Simulation summary

PBE+D3(BJ) gives NbWMo2S8 (space group P3m1) a lattice parameter a of 3.187 Å, a lattice constant c of 24.03 Å, a mass density of 5.697 g/cm^3 and an average nearest-neighbor distance ⟨d<sub>NN</sub>⟩ of 2.417 Å.
PBE+D3(BJ) predicts that trigonal TiSn<sub>2</sub>S<sub>3</sub>Se<sub>3</sub> (space group P3m1) (-1.5% (0001) biaxial strain) has a lattice parameter a of 3.605 Å, a lattice constant c of 17.77 Å, a mass density of 5.135 g/cm^3, an average nearest-neighbor distance ⟨d<sub>NN</sub>⟩ of 2.565 Å, a shortest center-to-vertex distance in the Sn coordination polyhedron of 2.570 Å and a longest Sn bond length in the first coordination shell of 2.665 Å.
rev-vdW-DF2 predicts that orthorhombic Mo<sub>3</sub>VS<sub>2</sub>Te<sub>6</sub> (space group Pmm2) (+1.5% (010) biaxial strain) has a lattice parameter a of 3.503 Å, a b-axis lattice constant of 13.62 Å, a lattice constant c of 6.058 Å, a mass density of 6.710 g/cm^3, an average nearest-neighbor distance ⟨d<sub>NN</sub>⟩ of 2.612 Å and a shortest center-to-vertex distance in the Te coordination polyhedron of 2.666 Å.
DFT (PBEsol) gives tetragonal magnesium fluoride (-0.5% (001) biaxial strain) a lattice parameter a of 4.602 Å, a lattice constant c of 3.065 Å, a mass density of 3.187 g/cm^3, an average nearest-neighbor distance ⟨d<sub>NN</sub>⟩ of 1.974 Å, a shortest center-to-vertex distance in the F coordination polyhedron of 1.974 Å and a longest F bond length in the first coordination shell of 1.997 Å. Measurements on unstrained MgF2 (rutile, P42/mnm) find a = 4.62, c = 3.05 Å. Measurements on unstrained MgF2 (sellaite, P42/mnm) find a density of 3.1 g/cm³.
PBE+U gives monoclinic GdPdSi<sub>3</sub> (space group P2/m) a lattice parameter a of 4.133 Å, a b-axis lattice constant of 4.056 Å, a lattice constant c of 11.09 Å and a β angle of the conventional unit cell of 100.7 °.
DFT (PBE) gives trigonal Al<sub>3</sub>As<sub>2</sub>Sb (space group P3m1) a lattice parameter a of 4.171 Å, a lattice constant c of 10.23 Å, a mass density of 3.797 g/cm^3, an average nearest-neighbor distance ⟨d<sub>NN</sub>⟩ of 2.515 Å, a shortest center-to-vertex distance in the Al coordination polyhedron of 2.483 Å and a longest Al bond length in the first coordination shell of 2.683 Å.
DFT (PBE) gives orthorhombic ordered Hf<sub>0.5</sub>Zr<sub>0.5</sub>Si (space group Pmc2<sub>1</sub>) a lattice parameter a of 3.797 Å, a b-axis lattice constant of 5.286 Å, a lattice constant c of 6.962 Å, a mass density of 7.745 g/cm^3, an average nearest-neighbor distance ⟨d<sub>NN</sub>⟩ of 2.601 Å and a shortest center-to-vertex distance in the Hf coordination polyhedron of 2.728 Å.
DFT (PBEsol) gives monoclinic germanium dioxide (GeO<sub>2</sub>) (space group C2/c) (+1% (001) biaxial strain) a lattice parameter a of 9.275 Å, a b-axis lattice constant of 5.014 Å, a lattice constant c of 9.015 Å, a mass density of 3.626 g/cm^3, an average nearest-neighbor distance ⟨d<sub>NN</sub>⟩ of 1.738 Å and a shortest center-to-vertex distance in the O coordination polyhedron of 1.723 Å. Experiment gives unstrained GeO2 (α) a density of 6.239 g/cm³.
rVV10 gives hexagonal WMoS<sub>2</sub>Te<sub>2</sub> (space group P-6m2) a lattice parameter a of 3.391 Å, a lattice constant c of 13.44 Å, a mass density of 7.435 g/cm^3, an average nearest-neighbor distance ⟨d<sub>NN</sub>⟩ of 2.611 Å, a shortest center-to-vertex distance in the Te coordination polyhedron of 2.736 Å and a longest Te bond length in the first coordination shell of 2.736 Å.
DFT (PBE) predicts that empressite (AgTe) has a lattice parameter a of 20.10 Å, a b-axis lattice constant of 8.996 Å, a lattice constant c of 4.840 Å, a mass density of 7.149 g/cm^3, an average nearest-neighbor distance ⟨d<sub>NN</sub>⟩ of 2.813 Å and a shortest Ag–X distance (X any atom) of 2.800 Å. Measurements on it find a = 20.1, b = 8.882, c = 4.614 Å (diffraction, on the paper's own axes) and a density of 7.61 g/cm³ (empressite).
DFT (PBE) gives rhombohedral InAlSe<sub>3</sub> (space group R3c) a lattice parameter a of 6.730 Å, a lattice constant c of 18.02 Å, a mass density of 5.340 g/cm^3 and an average nearest-neighbor distance ⟨d<sub>NN</sub>⟩ of 2.590 Å.
PBE+U predicts that cubic Gd<sub>4</sub>IrSn (space group F-43m) has a lattice parameter a of 13.88 Å.
DFT (PBE) gives orthorhombic ScPb<sub>2</sub>TaO<sub>6</sub> (space group Amm2) a lattice parameter a of 8.170 Å, a b-axis lattice constant of 5.847 Å, a lattice constant c of 5.951 Å, a mass density of 8.601 g/cm^3 and an average nearest-neighbor distance ⟨d<sub>NN</sub>⟩ of 2.053 Å.
DFT-LDA predicts that tetragonal CoNiSnSi (space group P4mm) (-1% (001) biaxial strain) has a lattice parameter a of 3.174 Å, a lattice constant c of 5.223 Å, a mass density of 8.345 g/cm^3, an average nearest-neighbor distance ⟨d<sub>NN</sub>⟩ of 2.325 Å, a shortest center-to-vertex distance in the Sn coordination polyhedron of 2.510 Å and a longest Sn bond length in the first coordination shell of 3.174 Å.
DFT (PBE) gives triclinic Bi<sub>3</sub>AsO<sub>7</sub> (space group P-1) (+0.5% (001) biaxial strain) a lattice parameter a of 6.480 Å, a b-axis lattice constant of 7.178 Å, a lattice constant c of 7.550 Å, a mass density of 8.267 g/cm^3, an average nearest-neighbor distance ⟨d<sub>NN</sub>⟩ of 2.009 Å and a shortest center-to-vertex distance in the As coordination polyhedron of 1.840 Å.
DFT (PBE) predicts that tetragonal Al<sub>2</sub>NP (space group P-4m2) (+0.8% (110) biaxial strain) has a lattice parameter a of 3.504 Å, a lattice constant c of 4.954 Å, a mass density of 2.701 g/cm^3, an average nearest-neighbor distance ⟨d<sub>NN</sub>⟩ of 2.081 Å, a shortest center-to-vertex distance in the N coordination polyhedron of 2.005 Å and a longest N bond length in the first coordination shell of 2.005 Å.